Computed values

1. Li2O (lithia) (space group P42/mnm), N incorporated on the O sublattice, sublattice concentration 1/8: PBE0 theoretical largest eigenvalue gap in the neighborhood of the Fermi level 3.040 eV, theoretical highest occupied to lowest unoccupied eigenvalue gap 3.040 eV, total magnetic moment per cell 1 μB, max. atomic spin moment ms 0.580 μB; vs lab value: undoped Li2O (Fm-3m): band gap = 8.0 eV (single crystal)
2. Mg2Cd4S5Se (space group Cm): r2SCAN+rVV10 theoretical largest eigenvalue gap in the neighborhood of the Fermi level 2.087 eV, theoretical highest occupied to lowest unoccupied eigenvalue gap 2.087 eV
3. pyrochlore calcium pyroantimonate: DFT-HSE06 theoretical largest eigenvalue gap in the neighborhood of the Fermi level 1.448 eV, theoretical highest occupied to lowest unoccupied eigenvalue gap 1.448 eV; vs lab value: Ca2Sb2O7 (orthorhombic, Imma): band gap = 4.5 eV (powder, UV-vis diffuse reflectance)
4. AlAs (aluminum arsenide), Bi incorporated on the As sublattice, 3.7% Bi-doped: mBEEF theoretical largest eigenvalue gap in the neighborhood of the Fermi level 1.855 eV, theoretical highest occupied to lowest unoccupied eigenvalue gap 1.855 eV; vs lab value: undoped AlAs (F-43m): band gap = 2.2 eV (0 K)
5. rhabdophane-type lanthanum orthophosphate, Sn incorporated on the P sublattice, sublattice concentration 1/6: r2SCAN+D3(BJ) theoretical largest eigenvalue gap in the neighborhood of the Fermi level 4.846 eV, theoretical highest occupied to lowest unoccupied eigenvalue gap 0.000 eV; vs lab value: undoped LaPO4 (P21/c): optical gap = 8.0 eV (host exciton creation energy near 10 K)
6. Na2Li2SrP2 (space group R-3m), Pb incorporated on the Li sublattice, sublattice concentration 1/14: DFT-PBEsol theoretical largest eigenvalue gap in the neighborhood of the Fermi level 0.998 eV, theoretical highest occupied to lowest unoccupied eigenvalue gap 0.000 eV
7. Cd5ZnS4Se2 (space group Pmm2), neutral Cd-site vacancy (next to 3 S and 1 Se), 24-site supercell: DFT-HSE06 (remark: doubtful: the moment doesn't fit the electron count, so bands are partly filled on this k-mesh) theoretical largest eigenvalue gap in the neighborhood of the Fermi level 1.679 eV, theoretical highest occupied to lowest unoccupied eigenvalue gap 0.000 eV, total magnetic moment per cell 1.5 μB, max. atomic spin moment ms 0.364 μB
8. IrAsTe (space group P213), neutral Ir on the As site, 48-site supercell: DFT-HSE06 theoretical largest eigenvalue gap in the neighborhood of the Fermi level 1.558 eV, theoretical highest occupied to lowest unoccupied eigenvalue gap 1.558 eV
9. Ba3GeO5 (space group P-43m), Al incorporated on the Ge sublattice, sublattice concentration 1/4: DFT-PBEsol theoretical largest eigenvalue gap in the neighborhood of the Fermi level 2.930 eV, theoretical highest occupied to lowest unoccupied eigenvalue gap 0.000 eV
10. Cd3STe2 (space group P3m1), Bi incorporated on the S sublattice, sublattice concentration 1/4: SCAN theoretical largest eigenvalue gap in the neighborhood of the Fermi level 0.319 eV, theoretical highest occupied to lowest unoccupied eigenvalue gap 0.000 eV
11. GaBiTe2 (space group R-3m), P incorporated on the Te sublattice, sublattice concentration 1/14: rev-vdW-DF2 theoretical largest eigenvalue gap in the neighborhood of the Fermi level 0.200 eV, theoretical highest occupied to lowest unoccupied eigenvalue gap 0.000 eV
12. Mg2Cd3HgTe6 (space group P-4m2), Bi incorporated on the Mg sublattice, sublattice concentration 1/8: AK13 theoretical largest eigenvalue gap in the neighborhood of the Fermi level 1.448 eV, theoretical highest occupied to lowest unoccupied eigenvalue gap 0.000 eV
13. RaB2PbO6 (space group R-3), neutral native O interstitial, 40-site supercell: DFT-HSE06 theoretical largest eigenvalue gap in the neighborhood of the Fermi level 1.793 eV, theoretical highest occupied to lowest unoccupied eigenvalue gap 1.642 eV, total magnetic moment per cell 2 μB, max. atomic spin moment ms 0.882 μB
14. Zn4S3Se (space group Cm), I substituting for S (site 1 of 6), 1 in 12: DFT-HSE06 (remark: doubtful: the cell, or its vacuum, may be too small for this result) theoretical largest eigenvalue gap in the neighborhood of the Fermi level 2.014 eV
15. La2ZnVO6 (space group R-3): M05-2X (remark: doubtful) theoretical largest eigenvalue gap in the neighborhood of the Fermi level 7.470 eV
16. Cu2ZnGeTe4 (space group I-4), Mn substituting for Ge, 1 in 4: DFT-HSE06 (remark: doubtful: the moment doesn't fit the electron count, so bands are partly filled on this k-mesh) theoretical largest eigenvalue gap in the neighborhood of the Fermi level 0.303 eV, theoretical highest occupied to lowest unoccupied eigenvalue gap 0.000 eV, total magnetic moment per cell 3.75 μB, max. atomic spin moment ms 4.496 μB